| Compound | Symmetry | System | Method | Remark | Result | experimental value |
|---|---|---|---|---|---|---|
| Ga3PAs2 | Imm2 | (010) facet, slab thickness = 6.0 Å | DFT-HSE06 | - | computed bandgap energy 1.14 eV | - |
| rhombohedral Sb2Se3 | R-3m | neutral antisite Sb on the Se sublattice (Sb_Se) (6-fold site), Se-rich limit, 35-atom supercell | PBE+D3(BJ) | - | formation enthalpy 1.99 eV | - |
| Ta3CN2 | Amm2 | (010) surface, 4.6 Å film | DFT-PBE | - | work function 3.98 eV | - |
| LiAgF2 (lithium silver fluoride) | I-42d | - | DFT-PBE | - | volume 13.8 Å³/atom | - |
| HfTiN (hafnium titanium nitride) | Cmmm | - | MACE-MPA-0 (machine-learned potential) | without LO-TO splitting | highest optical phonon frequency at Γ 568 cm⁻¹ | - |
| TiNi2Al intermetallic | Fm-3m | neutral vacant Al site (Va_Al), periodic cell with 32 atoms | DFT-r2SCAN | - | DOS near E_F (about ±0.4 eV) 0.766 states/eV per atom | - |
| GeSiO4 | C2 | (001) facet, slab thickness = 6.3 Å | HSE06@PBE | - | E_vac − E_CBM 4.77 eV | - |
| Ga2AsSb | P3m1 | (11-20) facet, slab thickness = 8.3 Å | DFT-r2SCAN | - | average nearest-neighbor distance 2.482 Å; slab thickness between the outermost nuclei 7.111 Å; minimum atomic pair distance r_min 2.406 Å | - |
| Zn6Te5Se | P31m | - | rSCAN | - | computed max. energy gap near E_F 1.610 eV; computed HOMO-LUMO gap 1.610 eV | - |
| MgSc2Ga2 intermetallic | P4/mbm | (100) facet, slab thickness = 10.8 Å | DFT (LDA) | - | work function 3.69 eV | - |
| zinc-blende GaSb | F-43m | (110) facet, slab thickness = 4.4 Å | DFT-PBE | - | ionization potential (IP) 4.82 eV | ionisation energy 4.91 eV ((110) face) |
| SnSi2CGe2 | P3m1 | Ga-for-Sn substitution (Ga_Sn) (4-fold site), dopant: Ga, 16.7% | DFT-HSE06 | doubtful | total magnetic moment per cell 0.500 μ_B; largest local magnetic moment (spin contribution) 0.055 μ_B | - |
| Pb2SnS3 (lead tin sulfide) | P21/m | (010) facet, slab thickness = 6.3 Å | HSE06@PBE | - | computed minimum direct energy gap 1.185 eV | - |
| Fe2CoNiB2 (iron cobalt nickel boride) | Fmm2 | - | PET-OMat-S (machine-learned potential) | - | arithmetic mean of the Voigt and Reuss shear moduli 114.3 GPa; VRH-averaged elastic modulus E 294.1 GPa; ν (Hill average) 0.286; polycrystalline longitudinal sound velocity 6.967 km/s; transverse elastic wave velocity in the polycrystal 3.815 km/s; θ_D from the mean sound velocity 612.5 K | - |
| RuRh3 | Imm2 | - | DFT-PBE | - | formation energy 0.04 eV per atom | - |
| Sn3Se2S4 | P-1 | - | GLLB-SC | - | computed bandgap energy 2.04 eV | - |
| willemite-II Si3N4 | - | - | DFT (LDA) | - | computed max. energy gap near E_F 3.877 eV; computed HOMO-LUMO gap 3.877 eV | Si3N4 (amorphous): band gap 5.0 eV (298 K) |
| Al2PSb | P3m1 | (11-20) facet, slab thickness = 6.1 Å | PBE+D3(BJ) | doubtful: it includes the strain energy of another functional's geometry | surface energy 0.75 J/m^2 | - |
| Ti3Ta3C4Si2 | P3m1 | - | DFT-PBE | - | a 3.128 Å; lattice constant c 17.78 Å | - |
| ZnHgSeTe | Pmm2 | neutral vacant Te site (Va_Te), +0.5% biaxial strain in the (100) plane ({100} in the parent tetragonal cell), 32-atom supercell, referenced to the pure elements | SevenNet-0 (machine-learned potential) | - | formation enthalpy 1.23 eV | - |
| BP | P-6m2 | neutral antisite B on the P sublattice (B_P) (site 2 of 2), periodic cell with 36 atoms | DFT (LDA) | doubtful | total magnetic moment per cell 0.141 μ_B; largest local magnetic moment (spin contribution) 0.042 μ_B | - |
| TaNbN (tantalum niobium nitride) | P31m | - | DFT-r2SCAN | - | a 5.301 Å; lattice constant c 4.955 Å | - |
| Al4As3P | P-43m | - | DFT-PBEsol | - | computed bandgap energy 1.27 eV | - |
| In5P3As2 | Imm2 | Zn-for-In substitution (Zn_In) (next to 3 As and 1 P), dopant: Zn, 10% | DFT-PBE | - | a 4.239 Å; b-axis lattice constant 21.22 Å; lattice constant c 5.954 Å; mean dopant-site bond length (CN = 4) 2.465 Å; relative change in mean atomic volume -2.609 % | - |